Simulation summary

Calculations on orthorhombic Ti3NbSi4 (space group Pmmm, No. 47) with DFT-PBEsol yield a density of states within about 0.4 eV of the Fermi level of 0.597 states/eV per atom.
With LAK, we obtain for the (100) facet of orthorhombic B3NP2 (space group Imm2, No. 44) (film thickness 9.0 Å) an ionization potential of 6.0 eV.
Calculations on orthorhombic SnGeSi2O8 (space group Pmmm, No. 47) with rigid-ion Morse (force field) (remark: doubtful: the cell and its end members may not have kept one structure) yield an energy of mixing from GeSiO4 and SnSiO4 in the Pmmm structure of 1.122 meV/atom.
With DFT-HSE06, we obtain for a substitutional aluminum impurity at the silicon site (next to 1 Si and 3 Sn) in trigonal Si2GeSn (space group P3m1, No. 156) (1-in-18 replacement) a largest spin moment on one atom of 0.136 μB.
Calculations on B substituting for C (next to 2 Hf and 4 Ti) in HfTiC2 (space group P4/mmm) (1 in 16) with DFT-PBEsol yield a substitution energy of 0.9 eV.
With DFT-PBE, we obtain for tetragonal Al4PAs2Sb (space group P-42m, No. 111) a volume of 24 Å³/atom.
Calculations on the (111) facet of L12 Ni3Fe (space group Pm-3m, No. 221) (film thickness 6.1 Å) with WC (remark: doubtful: it includes the strain energy of another functional's geometry) yield a surface energy of 2.3 J/m2.
Calculations on a sheet of AlGa2N3 (space group Fmm2) (3 layers) with PBEsol0 yield a calculated smallest direct gap of 4.049 eV. When AlGa2N3 (alloy, P63mc) is measured, the band gap is 4.09 eV (film, photoluminescence peak).